formula  space group  system  functional  remark  result  experiment
monoclinic Cu2ZnGeTe4  Pc  temperature: 600, bands: hse06, carriers: holes, doping: 19  AMSET without the carriers' screening of phonons (r2SCAN's bands fitted to HSE06's, with spin-orbit coupling)  -  Seebeck coefficient calculated with AMSET at 600 K and a hole concentration of 10¹⁹ cm⁻³ 349 uV/K; (S²σ)_max for hole doping (AMSET, T = 600 K) 35.0 μW/(cm K²); AMSET best-axis power factor S²σ at optimal hole doping at 600 K 37.0 μW/(cm K²); thermoelectric power factor (PF) anisotropy ratio, best/worst axis, with hole doping optimized for the best axis (AMSET, T = 600 K) 1.1; peak p-type ZT at 600 K with an assumed lattice thermal conductivity 1.06  -
cubic Rh3In3Ge4  Im-3m  -  DFT-r2SCAN  -  bulk modulus K 115 GPa  -
NbSbO5  P-1  temperature: 300  DFT-HSE06  -  lattice thermal cond. κ_latt ∥ c (T = 300 K, HSE06, Boltzmann eq.) 12.62 W/(m·K)  -
monoclinic Ba3Al2ThO8  P21/c  -  DFT-r2SCAN  -  volume 16.7 Å³ per atom  -
hexagonal HfNiSi  P-62m  -  DFT-r2SCAN  -  calculated density 10.16 g cm⁻³; energy above the convex hull of competing phases 74 meV/atom; cohesive energy per atom 6.07 eV per atom; DOS at the Fermi level 0.46 per eV per atom  -
orthorhombic HgCd2BeTe4  Pmm2  -  r2SCAN+rVV10  -  calculated density 6.30 g cm⁻³; energy above the convex hull of competing phases 33 meV/atom; cohesive energy per atom 2.54 eV per atom  -
Sc3ZrRh4AsTe3  P-43m  -  DFT-r2SCAN  -  magnetization M 0.00 Bohr magnetons per atom  -
HfTiO4  Pca21  -  DFT-r2SCAN  -  bulk modulus K 186 GPa  HfTiO4 (columbite-type (alpha-PbO2), disordered cations, Pbcn): bulk modulus 147 GPa (ceramic, 300 K, high-pressure x-ray diffraction)
tetragonal Ba2AuP  I41/amd  (102)-oriented surface  r2SCAN+rVV10  perhaps lowered by a distortion  surface energy γ 0.55 J/m^2  -
trigonal BaCuO2  P3121  -  r2SCAN+U  -  volume 16.5 Å³ per atom  -
tetragonal Nd2LuGa5O12  I4122  -  DFT-HSE06  4f levels left out  theoretical Eg^dir 5.02 eV  -
YBiZrO5  R3m  -  DFT-HSE06  -  theoretical Eg^dir 4.23 eV  -
tetragonal CdIn  P4/nmm  -  r2SCAN+rVV10  -  volume 23.3 Å³ per atom  -
orthorhombic NiTa2O6  Pbcn  -  DFT-r2SCAN  without LO-TO splitting  top zone-centre optical mode 873 cm^-1  -
orthorhombic InSbS  Pnma  -  DFT-HSE06  -  theoretical Eg^dir 1.85 eV  -
monoclinic RhSiSe  P21/c  -  QSGW  -  theoretical bandgap 1.07 eV  -
monoclinic Cu2Ti2GeO8  C2/m  -  r2SCAN+U  -  formation enthalpy -2.14 eV per atom  -
tetragonal K2MnV2O7  P-421m  (201)-oriented surface  r2SCAN+U  perhaps lowered by a distortion  surface energy γ 0.54 J/m^2  -
tetragonal KLiZnSbP  P4/nmm  (110)-oriented surface  r2SCAN+rVV10  perhaps lowered by a distortion  surface energy γ 0.58 J/m^2  -
AcZn2  Imma  -  DFT-r2SCAN  -  bulk modulus K 45 GPa  -
hexagonal Mn3Co3Ge2P  P-62m  -  DFT-r2SCAN  -  bulk modulus K 163 GPa  -
tetragonal Na2MgH4  I4/mmm  -  DFT-HSE06  -  volume 12.3 Å³ per atom  -
LiIn2Ga4  Fmmm  (331) surface  DFT-r2SCAN  -  work function Φ 4.01 eV  -
BeO  P42/mnm  -  DFT-r2SCAN  -  calculated density 2.92 g cm⁻³; energy above the convex hull of competing phases 15 meV/atom; cohesive energy per atom 6.28 eV per atom  density 2.69 g/cm³ (β, tetragonal, theoretical density, high-temperature phase); BeO (P63mc): cohesive energy 1170 kJ/mol (enthalpy of atomization)